{"formula": "monoclinic Cu7Se4", "sg": "C2/m", "xc": "r²SCAN", "volume [Å³ per atom]": 17.8}
{"formula": "tetragonal TaW4(103) slab", "sg": "I4/mmm", "xc": "r²SCAN", "surface energy [J/m²]": 3.87}
{"formula": "tetragonal Ag4Zn3(107) slab", "sg": "I4/mmm", "xc": "r²SCAN", "work function [eV]": 4.55}
{"formula": "tetragonal Ti3Os5Ge2", "sg": "I4/m", "xc": "r²SCAN", "magnetic moment [μB per atom]": 0.00}
{"formula": "YBi4Te2", "sg": "R-3m", "xc": "r2SCAN+D4", "density [g/cm³]": 8.02, "energy above competing phases [meV/atom]": 46, "states at Fermi level [per eV per atom]": 0.38}
{"formula": "Ba2C3", "sg": "C2/m", "case": "start: r²SCAN", "xc": "G0W0 from r2SCAN", "least direct gap by G0W0 from r2SCAN [eV]": 0.87, "excess of the least direct gap over the band gap by G0W0 from r2SCAN [eV]": 0.00}
{"formula": "rhombohedral Sr3ScIrO6", "sg": "R-3c", "xc": "r²SCAN", "density [g/cm³]": 6.58, "cohesive energy [eV/atom]": 5.83}
{"formula": "tetragonal Ba3AlHO4", "sg": "I4/mcm", "xc": "r2SCAN+rVV10", "volume [Å³ per atom]": 16.4, "experiment": "Ba3AlHO4 (Pnma): volume = 17.20 Å³/atom (293 K, diffraction)"}
{"formula": "cubic NaBi12O20", "sg": "I23", "xc": "r²SCAN", "remark": "the magnetic order is undecided", "magnetic moment [μB per atom]": 0.08}
{"formula": "rhombohedral Ca5GdF12", "sg": "R32", "xc": "r²SCAN", "remark": "the magnetic order is undecided", "largest atomic moment [μB]": 6.30, "magnetisation [T]": 0.32, "size of the spin polarisation at Fermi level [%]": 59}
{"formula": "orthorhombic K4NaInS4", "sg": "I222", "xc": "r2SCAN+rVV10", "hole self-trapping energy [eV]": 0.47, "depth of the self-trapped hole's level [eV]": 1.40}
{"formula": "double perovskite Ca2AlTaO6(11-2) slab", "xc": "r²SCAN", "surface energy [J/m²]": 1.60}